Simulation summary

## hexagonal GaTe
r2SCAN+rVV10 results
density: 5.38 g/cm³
energy above competing phases: -83 meV/atom
cohesive energy: 3.18 eV/atom
lab value: GaTe (monoclinic, C2/m): density = 5.44 g/cm³

## GdTlK2I6 [P2_1/c, #14]
r2SCAN+rVV10 results
shear modulus: 5 GPa
Young's modulus: 14 GPa

## LiKGeF6 [P312, #149]
r2SCAN+rVV10 results
density: 3.07 g/cm³
energy above competing phases: 21 meV/atom
cohesive energy: 4.33 eV/atom

## FeMn2Ge3 [Cmmm, #65]
r²SCAN results
density: 7.14 g/cm³
energy above competing phases: 54 meV/atom
cohesive energy: 3.87 eV/atom
states at Fermi level: 0.38 per eV per atom

## ZnCd2MgTe4 [I-4, #82]
G0W0 with spin-orbit coupling results
calculated band gap: 2.25 eV

## Co3Fe5 [Im-3m, #229]
r2SCAN, for the best-conducting or the mean polarisation results
remark: above a zero of ε1 at 2.05 eV that is too damped to count
energy of the lowest plasmon for the best-conducting or the mean polarisation: 6.96 eV

## Tl3HgRh [Pm-3m, #221]
r2SCAN+rVV10 results
calculated band gap: 0.00 eV

## SnSe2 [Fdd2, #43]
r²SCAN results
calculated band gap: 1.85 eV
lab value: SnSe2 (P-3m1): band gap = 1.2 eV (300 K, optical absorption)

## V2TiC3 [P-3m1, #164]
r²SCAN results
bulk modulus: 301 GPa

## Sr12Al14O33 [P1]
r2SCAN0 results
static dielectric constant: 6.5

## Sb2S [P-3m1, #164]
rev-vdW-DF2 results
density: 5.59 g/cm³
energy above competing phases: 45 meV/atom
states at Fermi level: 0.05 per eV per atom

## HgMgSi2As4 [I-4, #82]
r²SCAN results
density: 5.09 g/cm³
energy above competing phases: 17 meV/atom
cohesive energy: 3.11 eV/atom

## Re2Cs2S5 [R-3c, #167]
rev-vdW-DF2 results
net magnetic moment: 0.00 μB per atom

## FeSi [Pm-3m]
r²SCAN results
density: 6.88 g/cm³
energy above competing phases: 10 meV/atom
cohesive energy: 4.93 eV/atom
states at Fermi level: 0.12 per eV per atom
lab value: FeSi (P213): density = 6.1 g/cm³ (300 K)

## Ti2ThO6 [C2/c, #15]
HSE06 results
volume: 12.1 Å³ per atom
lab value: volume = 12.07 Å³/atom (diffraction)

## In2Zn3S6 [P3m1, #156]
r2SCAN+rVV10 results
density: 4.38 g/cm³
energy above competing phases: 78 meV/atom
cohesive energy: 3.43 eV/atom
lab value: In2Zn3S6 (hexagonal): density = 4.23 g/cm³

## GaV5C2 [Immm, #71], (015)-oriented surface
r²SCAN results
work function: 3.82 eV

## SnAlF5 [Immm, #71], (031)-oriented surface
r2SCAN+rVV10 results
surface energy: 0.32 J/m²

## Ni-diopside (NiCaSi2O6)
r2SCAN+U results
remark: without LO-TO splitting
highest zone-center phonon frequency: 1047 cm⁻¹

## Al5CuPdBa [Imm2, #44]
r²SCAN results
shear modulus: 54 GPa
Young's modulus: 131 GPa

## TmMoO4 [C2/c]
HSE06 results
remark: 4f levels left out
calculated least direct gap: 1.55 eV

## WLuO4 [P2/c, #13]
r2SCAN+U results
remark: without scattering by spins
lattice thermal conductivity along a at 300 K by the Boltzmann equation in r2SCAN+U: 7.44 W/(m K)
lattice thermal conductivity along b at 300 K by the Boltzmann equation in r2SCAN+U: 4.53 W/(m K)
lattice thermal conductivity along c at 300 K by the Boltzmann equation in r2SCAN+U: 7.74 W/(m K)
lattice thermal conductivity in its best direction at 300 K by the Boltzmann equation in r2SCAN+U: 8.15 W/(m K)
mean lattice thermal conductivity with one isotope of each element at 300 K by the Boltzmann equation in r2SCAN+U: 6.61 W/(m K)

## TlNbB2O6 [Pna21]
r²SCAN results
formation energy: -2.48 eV per atom

## Zn2CdMgS4 [I-42m, #121]
r2SCAN+rVV10 results
volume: 21.4 Å³ per atom